## CdZnO2 (P-4m2), at 4 GPa
AM05 results
calculated band gap: 0.00 eV

## In2SeS, sheet
HSE03 results
calculated band gap: 2.19 eV

## cubic ruthenium tetroxide, under an applied pressure of 2 GPa
DFT-LDA results
calculated band gap: 2.21 eV

## Zn3SSeTe (P3m1)
HSE06@PBE results
calculated band gap: 1.10 eV

## cubic lanthanum aluminate (Pm-3m), uniaxially strained by +3% along [111], zero transverse strain
GW (G0W0 from PBE) results
calculated band gap: 4.71 eV
lab value: unstrained LaAlO3 (amorphous): band gap 5.6 eV

## Ir3Ge7-type molybdenum antimonide, +0.5% axial strain in the [111] direction
r2SCAN meta-GGA results
calculated band gap: 0.00 eV

## alpha-B (R-3m), -0.8% biaxial strain in the (10-10) plane
DFT (PBEsol) results
calculated band gap: 1.30 eV
lab value: unstrained B (phase not stated): band gap 1.56 eV (indirect, extrapolated to 0 K, optical absorption)

## vacancy-ordered double perovskite cesium tellurium iodide
DFT (PBE) results
calculated band gap: 1.41 eV
lab value: optical gap 1.52 eV (optical)

## YGa2AlO6 (Cm), on the lattice of InGa2AlO6
r2SCAN meta-GGA results
calculated band gap: 3.94 eV

## Ta2O5 (Pbam), +2.4% biaxial strain in the (010) plane, other dimensions held
HSE06@PBE results
calculated band gap: 4.78 eV
lab value: unstrained Ta2O5 (orthorhombic): band gap 4.1 eV

## ordered In0.5Ga0.5N (P3m1), +2% isotropic strain within the (0001) plane
GW (G0W0 from PBE) results
calculated band gap: 0.46 eV
lab value: In0.5Ga0.5N (alloy, wurtzite, P63mc): band gap 1.75 eV (film, 295 K, optical absorption)

## MgZnSe2 (P4/mmm), +6.75% shear strain between [110] and [001]
DFT (PBE) results
calculated band gap: 0.00 eV

## Pt2IrNiGe4 (Pm), under an applied pressure of 1.5 GPa
PW91 results
calculated band gap: 0.00 eV

## gupeiite (triiron silicide)
DFT-LDA results
calculated band gap: 0.00 eV
lab value: band gap 0 eV (metallic, no gap)

## GeSiN2O (Cm), uniaxially strained by +3% along [010], zero transverse strain
HSE06@PBE results
calculated band gap: 4.62 eV

## Sr2RuNbO6 (P4/mmm), uniaxially strained by +2% along [110], zero transverse strain
DFT (PBE) results
calculated band gap: 0.00 eV